Crystal  Space group  System  Functional  Result  experimental value
AgCo  P-6m2  non-spin-polarized  PBEsol  volume 13.4 Å³/atom  -
CsCl-type RuNb  -  -  PBEsol  volume 15.6 Å³/atom  volume = 16.14 Å³/atom (diffraction)
Ag3As  P6_3cm  +4.5% biaxial strain in (0001), no Poisson relaxation  PET-OMAD-S (machine-learned potential)  strain energy Es 38.01 meV per atom; average in-plane normal stress (+ tensile, − compressive) 6.717 GPa  -
Ta3SbN4O4  Cm  -  r2SCAN  conduction-band effective mass 1.65 mₑ  -
InAlN2  P3m1  +3% uniaxial strain along [0001]  PBE  volume 13.5 Å³/atom  -
MgSnTe2  R-3m  -  PBE  volume 30.4 Å³/atom  -
In3NP2  P3m1  -  PET-OMat-S (machine-learned potential)  formation energy from the elements 0.00 eV atom⁻¹  -
Zn3SeTe2  P3m1  -  PET-OMAD-S+D3(BJ) (machine-learned potential)  second-order elastic constant C44 20.14 GPa; Poisson's ratio (Hill) 0.313; polycrystalline longitudinal elastic wave velocity vl 3.950 km s⁻¹; isotropic aggregate VS 2.061 km s⁻¹; θD from elastic constants 234.2 K  -